Calculated properties

According to HSE06+D3(BJ), a neutral Te interstitial in Hf4Se5Te3 (space group Pm) (24-atom cell) has a theoretical largest energy gap near the Fermi level of 0.640 eV and a theoretical energy gap between occupied and unoccupied states of 0.640 eV.
According to HSE06, Se substituting for S (site 3 of 3) in Ag2TeS3 (space group Cc) (4.17% Se) has a theoretical largest energy gap near the Fermi level of 2.445 eV and a theoretical energy gap between occupied and unoccupied states of 2.445 eV.
At the rMS-RPBEl level, KNaNb2O6 (space group Pm) shows a theoretical largest energy gap near the Fermi level of 2.235 eV and a theoretical energy gap between occupied and unoccupied states of 2.235 eV.
At the r²SCAN level, the As_S defect (site 6 of 7) in Mg1 S7 Se1 Zn7 (space group P3m1) (1/21 substitution) shows a theoretical largest energy gap near the Fermi level of 2.095 eV and a theoretical energy gap between occupied and unoccupied states of 0.000 eV.
According to HISS, the Co_Sn defect in Cu2HgSnTe4 (copper mercury tin telluride) (space group I-42m) (1/4 substitution) (remark: doubtful: the moment doesn't fit the electron count, so bands are partly filled on this k-mesh) has a theoretical largest energy gap near the Fermi level of 0.287 eV, a theoretical energy gap between occupied and unoccupied states of 0.000 eV, a total magnetic moment per cell of 1.75 μB and a maximum local spin moment of 2.508 μB.
According to HSE06, the Mg_W defect in Ba2WO5 (barium tungsten oxide) (space group Pnma) (1/4 substitution) (remark: doubtful: the cell isn't fully relaxed) has a theoretical largest energy gap near the Fermi level of 0.839 eV, a theoretical energy gap between occupied and unoccupied states of 0.341 eV, a total magnetic moment per cell of 4 μB and a maximum local spin moment of 0.823 μB. Experiment gives undoped Ba2WO5 (Pnma) a band gap of 3.9 eV (powder, UV-vis diffuse reflectance).
At the HSE12+SOC level, the As_P defect (next to 2 Ga and 2 In) in Ga5 In3 P2 Sb6 (space group Pmm2) (1/4 substitution) shows a theoretical largest energy gap near the Fermi level of 0.386 eV and a theoretical energy gap between occupied and unoccupied states of 0.386 eV.
According to GW (G0W0 from r²SCAN), Au2 K1 P1 Se4 (space group I222) has a theoretical largest energy gap near the Fermi level of 2.019 eV and a theoretical energy gap between occupied and unoccupied states of 2.019 eV.